* VCoSi in I-4m2, no. 119, at a (001) biaxial strain of -1%, indices referred to the ordered structure's axes: PBEsol unit-cell parameter a 3.753 angstrom, cell parameter along the c axis 5.406 angstrom
* W2Se3Te in P3m1, Sb substituting for Te, 1 in 4: PBE+D3(BJ) unit-cell parameter a 3.325 angstrom, cell parameter along the c axis 13.04 angstrom, average nearest-neighbor distance at the 3-coordinate dopant site 2.780 angstrom, relative change in volume per atom -0.414 %
* HfSSe in P3m1, no. 156: PBE+D3(BJ) unit-cell parameter a 3.656 angstrom, cell parameter along the c axis 5.927 angstrom
* MgSc2Se4 in I41/amd, Bi substituting for Mg, 1 in 4: PBEsol unit-cell parameter a 7.944 angstrom, cell parameter along the c axis 11.10 angstrom, average nearest-neighbor distance at the 4-coordinate dopant site 2.753 angstrom, relative change in volume per atom 2.507 %
* Li<sub>4</sub>PtPdGa<sub>2</sub> in R3m, no. 160: PBE unit-cell parameter a 4.295 angstrom, cell parameter along the c axis 21.05 angstrom
* SnPS3 in R-3: rev-vdW-DF2 unit-cell parameter a 6.598 angstrom, cell parameter along the c axis 19.11 angstrom, volumetric mass density 3.401 g/cm3, average nearest-neighbor distance 2.227 angstrom, average interlayer spacing 6.370 angstrom; vs observed: SnPS3 (monoclinic, second modification): density 3.56 g/cm³
* W<sub>3</sub>Mo<sub>5</sub> in Pmmm, no. 47: PBE unit-cell parameter a 3.169 angstrom, b lattice parameter 4.485 angstrom, cell parameter along the c axis 8.976 angstrom
* Na<sub>3</sub>Cl<sub>2</sub>I in P-3m1, no. 164, Te<sub>I</sub>, 1 of 4 replaced: PBE unit-cell parameter a 4.159 angstrom, cell parameter along the c axis 10.59 angstrom, average nearest-neighbor distance at the 6-coordinate dopant site 3.167 angstrom, relative change in volume per atom -0.947 %
* WGeSi in I4mm, no. 107, Hf<sub>W</sub>, 1 of 9 replaced: PBE unit-cell parameter a 3.303 angstrom, cell parameter along the c axis 8.151 angstrom, average nearest-neighbor distance at the 10-coordinate dopant site 2.737 angstrom, relative change in volume per atom 1.798 %
* BaSbO<sub>2</sub>Cl in Cmcm, no. 63: PBEsol unit-cell parameter a 5.820 angstrom, b lattice parameter 12.62 angstrom, cell parameter along the c axis 5.524 angstrom, volumetric mass density 5.344 g/cm3, average nearest-neighbor distance 2.419 angstrom, mean interatomic distance between antimony and its 4 nearest neighbouring atoms 2.088 angstrom; vs observed: a = 5.849, b = 12.793, c = 5.514 Å (crystal structure determination, on the paper's own axes)
* orthorhombic TlI: rev-vdW-DF2 unit-cell parameter a 4.595 angstrom, b lattice parameter 12.94 angstrom, cell parameter along the c axis 5.244 angstrom, volumetric mass density 7.059 g/cm3, average nearest-neighbor distance 3.341 angstrom, average interlayer spacing 6.468 angstrom; vs observed: a = 4.582, b = 12.92, c = 5.251 Å (diffraction, on the paper's own axes), density 7.1 g/cm³ (298 K)
* 3R-MoTe2 in R3m: r2SCAN+rVV10 unit-cell parameter a 3.546 angstrom, cell parameter along the c axis 21.34 angstrom
* Sc<sub>3</sub>InAlN<sub>5</sub> in R3m, no. 160, Co<sub>Al</sub>, 1 of 4 replaced: LDA unit-cell parameter a 3.123 angstrom, cell parameter along the c axis 37.49 angstrom, average nearest-neighbor distance at the 6-coordinate dopant site 2.097 angstrom, relative change in volume per atom -0.901 %
* Mg<sub>2</sub>GaAl<sub>3</sub>O<sub>8</sub> in Cm, no. 8: PBEsol unit-cell parameter a 16.88 angstrom, b lattice parameter 3.113 angstrom, cell parameter along the c axis 5.393 angstrom
* SnHfS<sub>3</sub> in Pnma, no. 62: PBEsol unit-cell parameter a 9.122 angstrom, b lattice parameter 3.667 angstrom, cell parameter along the c axis 13.69 angstrom, volumetric mass density 5.707 g/cm3, average nearest-neighbor distance 2.537 angstrom, shortest interatomic distance 2.505 angstrom; vs observed: a = 9.139, b = 3.694, c = 13.875 Å (diffraction, on the paper's own axes), density 5.578 g/cm³ (orthorhombic, calculated from X-ray cell)
* TaWN<sub>2</sub> in P3m1, no. 156: PBEsol unit-cell parameter a 3.029 angstrom, cell parameter along the c axis 6.145 angstrom, volumetric mass density 13.36 g/cm3, average nearest-neighbor distance 1.960 angstrom, shortest interatomic distance 1.947 angstrom
* Al6InGeP6As2 in P1, middle pair: PBE unit-cell parameter a 7.998 angstrom, b lattice parameter 8.003 angstrom, cell parameter along the c axis 11.88 angstrom, shortest Ge···Ge pair distance d<sub>min</sub> 5.545 angstrom
* VCo2Si6 in P-3m1, Sn substituting for Si (next to 1 Co, 3 Si and 3 V), 1 in 24: PBE unit-cell parameter a 3.677 angstrom, cell parameter along the c axis 10.72 angstrom, average nearest-neighbor distance at the 7-coordinate dopant site 2.700 angstrom, relative change in volume per atom 1.919 %
* Fe2O3 in R-3c, Zn substituting for Fe, 1 in 16: PBEsol unit-cell parameter a 4.728 angstrom, cell parameter along the c axis 13.18 angstrom, average nearest-neighbor distance at the 6-coordinate dopant site 2.039 angstrom, relative change in volume per atom 1.216 %
* TiHfCN in P4mm, no. 99, O<sub>N</sub> (next to 1 Hf and 5 Ti), 1 of 8 replaced: r2SCAN unit-cell parameter a 3.156 angstrom, cell parameter along the c axis 8.864 angstrom, average nearest-neighbor distance at the 6-coordinate dopant site 2.286 angstrom, relative change in volume per atom 0.175 %
* WSeTe in Cm: PBE+D3(BJ) unit-cell parameter a 27.35 angstrom, b lattice parameter 3.388 angstrom, cell parameter along the c axis 5.860 angstrom
* TaMoSe<sub>4</sub> in P-6m2, no. 187, As<sub>Se</sub> (next to 3 Mo), 1 of 16 replaced: PBE+D3(BJ) unit-cell parameter a 3.357 angstrom, cell parameter along the c axis 12.48 angstrom, average nearest-neighbor distance at the 3-coordinate dopant site 2.545 angstrom, relative change in volume per atom -1.015 %
* GaAlNP in P3m1, C substituting for N, 1 in 9: PBE unit-cell parameter a 3.469 angstrom, cell parameter along the c axis 5.923 angstrom, average nearest-neighbor distance at the 4-coordinate dopant site 2.025 angstrom, relative change in volume per atom -0.144 %
* Hg3Zn5Se8 in Pm, As substituting for Se (site 5 of 8), 12.5% As: PBE unit-cell parameter a 7.287 angstrom, b lattice parameter 4.113 angstrom, cell parameter along the c axis 14.07 angstrom, average nearest-neighbor distance at the 4-coordinate dopant site 2.537 angstrom, relative change in volume per atom -0.634 %
* W2GeSi3 in Amm2: PBEsol unit-cell parameter a 4.570 angstrom, b lattice parameter 4.574 angstrom, cell parameter along the c axis 7.918 angstrom
* Ba<sub>5</sub>Ge<sub>3</sub> in P4/ncc, no. 130: PBEsol unit-cell parameter a 8.434 angstrom, cell parameter along the c axis 16.42 angstrom; vs observed: a = 8.519, c = 16.554 Å (298 K, diffraction)
* Ti<sub>2</sub>Sn<sub>3</sub>S<sub>5</sub>Se<sub>5</sub> in P3m1, no. 156, Sb<sub>Sn</sub> (site 3 of 3), 16.7% Sb-doped: PBE+D3(BJ) unit-cell parameter a 3.645 angstrom, cell parameter along the c axis 29.17 angstrom, average nearest-neighbor distance at the 6-coordinate dopant site 2.733 angstrom, relative change in volume per atom -0.050 %
* CoPtNi in P3m1, no. 156: PBE unit-cell parameter a 2.659 angstrom, cell parameter along the c axis 6.300 angstrom, volumetric mass density 13.47 g/cm3, average nearest-neighbor distance 2.522 angstrom, shortest interatomic distance 2.453 angstrom
* wurtzite ZnS, ε<sub>biaxial</sub> = -0.5%, strain plane (0001): PBE unit-cell parameter a 3.827 angstrom, cell parameter along the c axis 6.316 angstrom; vs observed: unstrained ZnS (hexagonal, P63mc): a = 3.822, c = 6.259 Å
* MgFeO<sub>2</sub> in R-3m, no. 166: PBEsol unit-cell parameter a 2.951 angstrom, cell parameter along the c axis 14.96 angstrom, volumetric mass density 4.951 g/cm3, average nearest-neighbor distance 2.094 angstrom, shortest interatomic distance 2.076 angstrom
* MoFePt<sub>2</sub>Sn<sub>2</sub> in R3m, no. 160, Au<sub>Pt</sub> (next to 3 Fe, 1 Mo and 4 Sn), 1 of 8 replaced: PBE unit-cell parameter a 4.372 angstrom, cell parameter along the c axis 21.82 angstrom, average nearest-neighbor distance at the 8-coordinate dopant site 2.733 angstrom, relative change in volume per atom 0.814 %
* Zr2Ti2CrN5 in Immm: PBEsol unit-cell parameter a 3.076 angstrom, b lattice parameter 4.365 angstrom, cell parameter along the c axis 15.34 angstrom, volumetric mass density 6.451 g/cm3, average nearest-neighbor distance 2.132 angstrom, shortest interatomic distance 2.083 angstrom